DFT results

- Cs2AgInBr3Cl3 (space group #65): GGA-PBEsol calculated density 4.482 g/cm3, mean nearest-neighbour (NN) spacing 2.793 angstrom, unit-cell edge length a 10.68 angstrom, cell length b 10.91 angstrom, c 10.62 angstrom
- silver chromium disulfide (space group #160): GGA-PBE calculated density 5.039 g/cm3, mean nearest-neighbour (NN) spacing 2.413 angstrom, unit-cell edge length a 3.543 angstrom, c 20.36 angstrom, mean first-shell distance at the S site 2.508 angstrom; vs experiment: a = 3.488, c = 20.414 Å (4 K, diffraction)
- MgCa2Zn2O5 (space group #160): GGA-PBE calculated density 3.607 g/cm3, mean nearest-neighbour (NN) spacing 2.040 angstrom, unit-cell edge length a 3.439 angstrom, c 42.49 angstrom, average distance from the Ca site to its 4 nearest neighbors 2.204 angstrom
- Sc2CoSiAs4 (space group #187): GGA-PBEsol calculated density 4.370 g/cm3, mean nearest-neighbour (NN) spacing 2.470 angstrom, unit-cell edge length a 4.123 angstrom, c 12.30 angstrom, mean first-shell distance at the As site 2.495 angstrom
- Sr2FeMoO6 (space group Fm-3m): GGA-PBEsol calculated density 5.798 g/cm3, mean nearest-neighbour (NN) spacing 2.103 angstrom, unit-cell edge length a 7.855 angstrom, average distance from the Fe site to its 6 nearest neighbors 2.003 angstrom; vs experiment: a = 7.888 Å (double perovskite); Sr2FeMoO6 (double perovskite, P4/mmm): density = 5714 kg/m³
- Pb3Nb2O8 (space group #5): r²SCAN calculated density 7.364 g/cm3, mean nearest-neighbour (NN) spacing 1.978 angstrom, unit-cell edge length a 9.931 angstrom, cell length b 6.417 angstrom, c 7.618 angstrom, cell angle beta (conventional cell) 119.7 deg
- BiRuO3 (space group #161): GGA-PBE calculated density 9.627 g/cm3, mean nearest-neighbour (NN) spacing 2.129 angstrom, unit-cell edge length a 5.795 angstrom, c 12.74 angstrom, average distance from the Ru site to its 6 nearest neighbors 2.072 angstrom
- Y2Ni2SiTe (space group #160): GGA-PBEsol calculated density 6.482 g/cm3, mean nearest-neighbour (NN) spacing 2.583 angstrom, unit-cell edge length a 4.319 angstrom, c 21.45 angstrom, average distance from the Ni site to its 8 nearest neighbors 2.658 angstrom
- ZrTaAlC (space group #186): GGA-PBE calculated density 8.205 g/cm3, mean nearest-neighbour (NN) spacing 2.390 angstrom
- PbZnTe2 (space group #166): GGA-PBE calculated density 7.476 g/cm3, mean nearest-neighbour (NN) spacing 3.012 angstrom, unit-cell edge length a 4.327 angstrom, c 21.69 angstrom, average distance from the Pb site to its 6 nearest neighbors 3.250 angstrom
- hcp Sr (space group P63/mmc): GGA-PBEsol calculated density 2.775 g/cm3, mean nearest-neighbour (NN) spacing 4.192 angstrom, unit-cell edge length a 4.192 angstrom, c 6.889 angstrom, average distance from the Sr site to its 12 nearest neighbors 4.201 angstrom; vs experiment: density = 2.55 g/cm³ (hcp, 521 K, X-ray), a = 4.32, c = 7.06 Å (β, hcp)
- InAl2As3 (space group #44): GGA-PBEsol calculated density 4.444 g/cm3, mean nearest-neighbour (NN) spacing 2.481 angstrom, unit-cell edge length a 4.110 angstrom, cell length b 12.32 angstrom, c 5.809 angstrom, average distance from the As site to its 4 nearest neighbors 2.518 angstrom
- lanthanum copper oxyselenide (space group #129): GGA-PBE calculated density 6.720 g/cm3, mean nearest-neighbour (NN) spacing 2.455 angstrom, unit-cell edge length a 4.075 angstrom, c 8.854 angstrom, average distance from the Se site to its 4 nearest neighbors 2.527 angstrom; vs experiment: a = 4.066, c = 8.812 Å
- Li4NCl (space group P-6m2): rev-vdW-DF2 calculated density 1.693 g/cm3, mean nearest-neighbour (NN) spacing 2.110 angstrom, unit-cell edge length a 3.636 angstrom, c 6.614 angstrom, mean first-shell distance at the Li site 2.255 angstrom
- SnO2 (space group P6422): GGA-PBEsol calculated density 3.707 g/cm3, mean nearest-neighbour (NN) spacing 1.929 angstrom, unit-cell edge length a 5.968 angstrom, c 6.567 angstrom, average distance from the Sn site to its 4 nearest neighbors 1.929 angstrom; vs experiment: SnO2 (tetragonal, P42/mnm): density = 6950 kg/m³ (293 K)
- NbVO4 (space group #65): GGA-PBEsol (remark: not the ground state) calculated density 5.372 g/cm3, mean nearest-neighbour (NN) spacing 1.965 angstrom, unit-cell edge length a 6.536 angstrom, cell length b 6.621 angstrom, c 2.969 angstrom, average distance from the Nb site to its 6 nearest neighbors 2.001 angstrom
- LiAgCS3 (space group #9): GGA-PBEsol calculated density 3.447 g/cm3, mean nearest-neighbour (NN) spacing 1.956 angstrom, unit-cell edge length a 10.31 angstrom, cell length b 6.050 angstrom, c 7.346 angstrom, cell angle beta (conventional cell) 110.3 deg
- Sn3PbS4 (space group #221): GGA-PBEsol calculated density 5.939 g/cm3, mean nearest-neighbour (NN) spacing 2.891 angstrom, unit-cell edge length a 5.783 angstrom, average distance from the S site to its 6 nearest neighbors 2.891 angstrom
- NiFe (space group #74): GGA-PBEsol calculated density 8.808 g/cm3, mean nearest-neighbour (NN) spacing 2.474 angstrom, unit-cell edge length a 4.948 angstrom, cell length b 7.004 angstrom, c 4.985 angstrom; vs experiment: NiFe (tetrataenite, P4/mmm): density = 8.275 g/cm³ (calculated from cell)
- RbO4Cl (space group #216), (001) in-plane biaxial strain of -1.2%: GGA-PBE calculated density 2.594 g/cm3, mean nearest-neighbour (NN) spacing 1.767 angstrom, shortest Cl–neighbor distance in the first coordination shell 1.471 angstrom, longest Cl bond length in the first coordination shell 1.471 angstrom, perpendicular strain ε_⊥ along the (001) normal 1.049 %; vs experiment: unstrained RbO4Cl (Pnma): density = 3.01 g/cm³
- MnCo3 (space group #123): GGA-PBEsol calculated density 8.769 g/cm3, mean nearest-neighbour (NN) spacing 2.418 angstrom, unit-cell edge length a 2.776 angstrom, c 5.694 angstrom, average distance from the Co site to its 8 nearest neighbors 2.420 angstrom
- VFeSb (space group F-43m): GGA-PBE calculated density 7.811 g/cm3, mean nearest-neighbour (NN) spacing 2.508 angstrom, unit-cell edge length a 5.793 angstrom, average distance from the V site to its 4 nearest neighbors 2.508 angstrom; vs experiment: a = 5.82 Å (powder)
- Cs4CdPb3Br12 (space group #229), (001) in-plane biaxial strain of +2.4%: r²SCAN calculated density 4.462 g/cm3, mean nearest-neighbour (NN) spacing 3.148 angstrom, shortest Cs–neighbor distance in the first coordination shell 4.161 angstrom, longest Cs bond length in the first coordination shell 4.230 angstrom, perpendicular strain ε_⊥ along the (001) normal -0.870 %
- IrRh2Al (space group #123): GGA-PBEsol calculated density 12.99 g/cm3, mean nearest-neighbour (NN) spacing 2.635 angstrom, unit-cell edge length a 2.729 angstrom, average distance from the Rh site to its 12 nearest neighbors 2.680 angstrom